1. orthorhombic SrCa₂As₂P (Amm2, no. 38): HISS+SOC mean atomic volume 27.0 Å³ per atom
2. monoclinic LiAg₃Ge₂O₆ (P2₁, no. 4): SevenNet-0 (machine-learned potential) mean atomic volume 14.1 Å³ per atom
3. orthorhombic FeBi₂ (Pnnm, no. 58): MACE-MPA-0 (machine-learned potential) (remark: doubtful: it relaxed to a cell whose proportions differ from the given one's by over 8%) mean atomic volume 24.4 Å³ per atom
4. Ca2ScAg3 (P4/mmm): mBEEF mean atomic volume 23.8 Å³ per atom
5. CoTe2 (Pnnm): LDA mean atomic volume 20.8 Å³ per atom; vs measured: volume = 21.60 Å³/atom (diffraction)
6. monoclinic ordered CaHf₀.₅Zr₀.₅SbP (P2/m, no. 10): HSE06 mean atomic volume 24.7 Å³ per atom
7. PdSn2 (Fm-3m): HSE06 mean atomic volume 22.5 Å³ per atom; vs measured: PdSn2 (I41/acd): volume = 21.37 Å³/atom (diffraction)
8. tetragonal ordered GaP₀.₄As₀.₆ (I4̄m2, no. 119): PBEsol+D3(BJ) mean atomic volume 21.4 Å³ per atom
9. BaSe3 (P-421m), +1.2% uniaxial strain along [100]: r2SCAN mean atomic volume 29.1 Å³ per atom; vs measured: unstrained BaSe3 (P-421m): volume = 28.15 Å³/atom (diffraction)
10. cubic TiRhCuGa (F4̄3m, no. 216), +2.4% biaxial strain in the (111) plane: r2SCAN mean atomic volume 14.2 Å³ per atom
11. orthorhombic CsPbBr₃, +0.8% uniaxial strain along [010]: PET-MAD-S 1.6 (machine-learned potential) mean atomic volume 38.5 Å³ per atom; vs measured: unstrained CsPbBr3 (Pnma): volume = 39.83 Å³/atom (diffraction)
12. orthorhombic B₄P₂AsSb (Amm2, no. 38): GFN1-xTB (tight binding) mean atomic volume 13.4 Å³ per atom
13. orthorhombic Hf₂Sb (Fmmm, no. 69): HSE03 mean atomic volume 21.9 Å³ per atom
14. tetragonal BaPt₂In₂ (I4/mmm, no. 139): HSE06 mean atomic volume 24.4 Å³ per atom
15. trigonal Li₃Ag₂AuAt₆ (P31m, no. 157): r2SCAN mean atomic volume 37.3 Å³ per atom
16. hexagonal HfPtSi (P6₃mc, no. 186): r2SCAN mean atomic volume 16.9 Å³ per atom; vs measured: HfPtSi (Pnma): volume = 15.91 Å³/atom (diffraction)